Calculated properties

calcium diazenide (I4/mmm)
functional: PET-OMAD-S (machine-learned potential)
volume: 12.4 Å³ per atom

rock salt gallium(III) nitride
functional: PBEsol
volume: 9.4 Å³ per atom
experiment: GaN (P63mc): volume 11.52 Å³/atom (diffraction)